Simulation summary

hexagonal SrAgSn (P-6m2) by r²SCAN → formation energy -0.56 eV/atom
monoclinic K<sub>2</sub>TlTeS (P2<sub>1</sub>/m) by r2SCAN+rVV10 → states at the Fermi level 0.12 per eV per atom
AgS4 (C2/m) by r2SCAN+rVV10 → shear modulus 13.6 GPa, Young's modulus 35.4 GPa, Poisson ratio 0.30, density 3.33 g/cm³, hydrostatic bulk modulus 20.0 GPa, universal anisotropy index 4.6
orthorhombic ZrSi<sub>2</sub> (Cmmm) by r²SCAN → unscreened plasma energy of free electrons 3.73 eV, least unscreened plasma energy over polarisations 2.73 eV, lowest plasmon 18.26 eV, sunlight absorbed by an opaque piece 44 %, daylight through a 10 nm film 20 %, width of hyperbolic range 0.00 eV
orthorhombic RbCeMnO<sub>4</sub> (Imma) by r2SCAN+U → Curie temperature 31 K, mean field temperature 100 K, Curie Weiss temperature 100 K, magnon bandwidth 27 meV, spin wave stiffness 14 meV Å², exchange stiffness 0.20 pJ/m
alpha-Y<sub>2</sub>Si<sub>2</sub>O<sub>7</sub> by r²SCAN → shear modulus 55.8 GPa, Young's modulus 148 GPa, Poisson ratio 0.32, density 4.37 g/cm³, hydrostatic bulk modulus 135 GPa, universal anisotropy index 1.1 [experiment: density 4.18 g/cm³ (α, theoretical (X-ray) density); Y2Si2O7 (C2/m): shear modulus 65 GPa, Young's modulus 170 GPa, Poisson's ratio 0.32; Y2Si2O7 (γ, P21/c): bulk modulus 112 GPa (ceramic)]
tetragonal TiGa<sub>2</sub>Al (I4/mmm) by r²SCAN → formation energy -0.39 eV/atom
tetragonal Zr<sub>4</sub>RuRh<sub>3</sub> (P4/mmm) by r²SCAN → volume 17.6 Å³/atom
tetragonal La<sub>2</sub>Ir<sub>4</sub>GaP<sub>3</sub> (P-4m2) by r²SCAN → mean Bader charge (La) 1.60 e, mean Bader charge (Ir) -0.73 e, mean Bader charge (Ga) 0.55 e, mean Bader charge (P) -0.27 e
orthorhombic WNi<sub>2</sub>Pt (Pnma) by r²SCAN → colour CIELAB (L*) 83, colour CIELAB (a*) -1, colour CIELAB (b*) 0.00, colour CIELAB (C*) 1
monoclinic La<sub>3</sub>IrZn<sub>3</sub> (C2/m) by r²SCAN → mean Bader charge (La) 1.21 e, mean Bader charge (Ir) -1.62 e, mean Bader charge (Zn) -0.67 e
rhombohedral La<sub>4</sub>Ga<sub>3</sub> (R-3m) by r²SCAN → nearest neighbours (La–Ga) 3.13 Å
monoclinic ordered RbSe<sub>0.5</sub>S<sub>1.5</sub> (C2/c) by r2SCAN+rVV10 → mean Bader basin volume (Rb) 26.3 Å³, mean Bader basin volume (Se) 26.7 Å³, mean Bader basin volume (S) 29.8 Å³
cotunnite HfO<sub>2</sub> (Pnma) by r²SCAN → mean Bader basin volume (Hf) 9.4 Å³, mean Bader basin volume (O) 10.1 Å³
BaCa3Pd (Pm-3m) by r²SCAN → magnetic moment 0.10 μB/atom
Sc6Pd5Ag (Immm) by r²SCAN → calculated band gap 0.00 eV
orthorhombic Mn<sub>2</sub>FeIrP<sub>2</sub> (Pmc2<sub>1</sub>) by r²SCAN → states at the Fermi level per eV per atom of its element (Mn 3d) 0.56, states at the Fermi level per eV per atom of its element (Fe 3d) 1.02, states at the Fermi level per eV per atom of its element (Ir 5d) 0.45, states at the Fermi level per eV per atom of its element (P 3p) 0.24
trigonal TlPt<sub>2</sub>S<sub>3</sub> (P-3m1) by r²SCAN → bulk over shear modulus 1.72, longitudinal sound speed 2.71 km/s, transverse sound speed 1.55 km/s, mean sound speed 1.72 km/s, Debye temperature 182 K, minimum lattice thermal conductivity 0.41 W/(m K)
monoclinic K<sub>4</sub>LiReO<sub>6</sub> (C2/m) by r²SCAN → formation energy -1.86 eV/atom
orthorhombic CsKPbO<sub>3</sub> (Cmcm) by r²SCAN → electron mass (along c) 0.39 m_e, electron mass (along b) 0.62 m_e, electron mass (along a) 0.64 m_e
tetragonal Ti<sub>3</sub>Pd<sub>2</sub>Zn (P4mm) by r²SCAN → log moment slope with log volume 1.66, hydrostatic bulk modulus 145 GPa
rhombohedral CsCuH<sub>2</sub> (R-3m) by r²SCAN → quadrupole coupling size (Cu) 23.6 MHz, highest NQR line (Cu) 12.0 MHz
rhombohedral Th<sub>2</sub>IrBr<sub>2</sub> (R-3m) by r2SCAN+rVV10 → volume 30.4 Å³/atom
triclinic C<sub>26</sub>H<sub>22</sub>N<sub>2</sub>O<sub>10</sub>S<sub>2</sub> (P-1) by r2SCAN+rVV10 → bulk over shear modulus 3.33, longitudinal sound speed 3.96 km/s, transverse sound speed 1.84 km/s, mean sound speed 2.07 km/s, Debye temperature 290 K, minimum lattice thermal conductivity 0.95 W/(m K)